First-principles data

formula & method & volume [Å³ per atom] & measured \\
\hline
β-NaFeO2-type LiGaSe$_{2}$ & GGA-PBEsol & 23.1 & volume = 22.98 Å³/atom (diffraction) \\